compound; space group; functional; remark; magnetization M [μB per atom]; experiment
KNbV2O8; Cmcm, No. 63; r2SCAN+rVV10; -; 0.00; -
NaHF2; R-3m; DFT-PBE; -; 0.00; -
Cd4GeS6; Cc, No. 9; r2SCANh; -; 0.00; -
Cs2IO4(O2); Cmmm, No. 65; DFT-r2SCAN; -; 0.17; -
LiTiVO4; Cmc2_1, No. 36; r2SCAN+U; -; 0.00; -
CsBC2N4; I-42d, No. 122; r2SCAN+rVV10; -; 0.00; -
Nb4O5I10; C2; HSE06+D3; -; 0.00; -
WGaB; Cmcm; DFT-r2SCAN; -; 0.00; -
KSc2PS2; R-3m, No. 166; r2SCAN+rVV10; -; 0.00; -
YRhPd4Au2; P4/mmm, No. 123; DFT-PBE; -; 0.00; -
Sr2CoO2Br2; I4/mmm, No. 139; r2SCAN+U+rVV10; -; 0.00; -
Fe2GaGe2; C2/m, No. 12; DFT-r2SCAN; -; 0.00; -
CuZn2GaSe4; Pmn2_1, No. 31; DFT-r2SCAN; -; 0.00; -
GaI; Pnma, No. 62; r2SCAN+rVV10; -; 0.00; -
YZrFe8B2; P6/mmm, No. 191; DFT-r2SCAN; -; 1.36; -
BaAlF5; C2/c; DFT-r2SCAN; -; 0.00; -
Y5Pd4; C2/c, No. 15; DFT-r2SCAN; -; 0.00; -
CsCrSnBi2; Pm, No. 6; DFT-r2SCAN; -; 0.00; -
Y3Mg2Ga3; P6_3/mcm, No. 193; DFT-PBE; -; 0.00; -
Ca2Pt2Si; C2/c; DFT-r2SCAN; -; 0.00; -
Ba2BiCoO6; C2, No. 5; r2SCAN+U; -; 0.00; -
Hf8Pd11; P4mm; DFT-r2SCAN; -; 0.00; -
MnRh2TeSe3; Imm2; r2SCAN+rVV10; -; 0.00; -
AcIr4B4; P4_2/n, No. 86; DFT-r2SCAN; -; 0.00; -
LiLuO2; Fd-3m, No. 227; DFT-HSE06; -; 0.00; -
Fe3NiN; P4/mmm, No. 123; DFT-PBE; -; 1.61; Fe3NiN (Pm-3m): saturation moment per atom 1.43 μB (powder)
Sr2Tl3Bi5; Cmmm; DFT-r2SCAN; -; 0.00; -
MnRe2O8; C2/m, No. 12; r2SCAN+U+rVV10; -; 0.00; -
Mn5PdSn2; P4/mmm, No. 123; DFT-r2SCAN; the magnetic order is undecided; 0.00; -
CrMoCl6; Fdd2, No. 43; HSE06+D3; -; 0.75; -
KNa2Zn3Sb3; P-62m, No. 189; HSEsol; -; 0.00; -
SmPd2Sb2; P4/nmm, No. 129; DFT-r2SCAN; 4f moments left out; 0.00; -